According to PBEsol, iridium pernitride (IrN2) [P2_1/c] (under uniaxial strain of +2.4% in the [010] direction) (remark: without LO-TO splitting) has a highest phonon wavenumber at q = 0 (without LO–TO splitting) of 872 cm-1.
At the MACE-MPA-0 (machine-learned potential) level, AgTi [Pmma] (remark: without LO-TO splitting) shows a highest phonon wavenumber at q = 0 (without LO–TO splitting) of 191 cm-1.
According to SevenNet-0 (machine-learned potential), ReZnO3 [R-3] (at the lattice parameters of ZnMnO3) (remark: without LO-TO splitting) has a highest phonon wavenumber at q = 0 (without LO–TO splitting) of 703 cm-1.
According to PET-OMat-S (machine-learned potential), Ni2TaSi2 [I4/mmm] (remark: without LO-TO splitting) has a highest phonon wavenumber at q = 0 (without LO–TO splitting) of 544 cm-1.
According to r²SCAN, BiMgAu [P3m1] (remark: without LO-TO splitting) has a highest phonon wavenumber at q = 0 (without LO–TO splitting) of 214 cm-1.
At the Stillinger-Weber (force field) level, zinc telluride (ZnTe) [P6_3mc] (at 2 GPa) (remark: without LO-TO splitting) shows a highest phonon wavenumber at q = 0 (without LO–TO splitting) of 289 cm-1. As measured, ZnTe (zinc blende, F-43m) at ambient pressure has a highest zone-centre phonon of 177 cm⁻¹ (single crystal, 300 K, off-resonance Raman).
According to PBEsol, Pb2CuNi [P-3m1] (at the lattice parameters of NiCuSb2) (remark: without LO-TO splitting) has a highest phonon wavenumber at q = 0 (without LO–TO splitting) of 238 cm-1.
According to PBEsol, Ru2LaSb2 [I4/mmm] (remark: without LO-TO splitting) has a highest phonon wavenumber at q = 0 (without LO–TO splitting) of 253 cm-1.
At the PET-MAD-S 1.6 (machine-learned potential) level, AlGa4BP6 [P3m1] (remark: without LO-TO splitting) shows a highest phonon wavenumber at q = 0 (without LO–TO splitting) of 719 cm-1.
At the PBEsol level, nickel monoaluminide (NiAl) [P2_13] (remark: without LO-TO splitting) shows a highest phonon wavenumber at q = 0 (without LO–TO splitting) of 397 cm-1.
According to PBEsol, lutetium tantalate (LuTaO4) [P2/c] (remark: without LO-TO splitting) has a highest phonon wavenumber at q = 0 (without LO–TO splitting) of 805 cm-1.
According to PBEsol, wurtzite MgSe [P63mc] (+1.2% biaxial strain in the (10-10) plane) (remark: without LO-TO splitting) has a highest phonon wavenumber at q = 0 (without LO–TO splitting) of 287 cm-1.